PBEsol gives NiWP₂ (space group P6₃/mmc) a volume of 13.2 Å³ per atom.

PET-OMAD-S (machine-learned potential) gives zinc-blende CuI (at 0.5 GPa) a volume of 26.2 Å³ per atom. Experimentally, CuI (F-43m) at ambient pressure has a volume of 27.74 Å³/atom (diffraction).

vdW-DF3-opt1 gives Pt₇Te (space group Fm3̄m) a volume of 16.1 Å³ per atom.

PBEsol gives Ti₂PdPtGe₂ (space group P4̄m2) a volume of 17.1 Å³ per atom.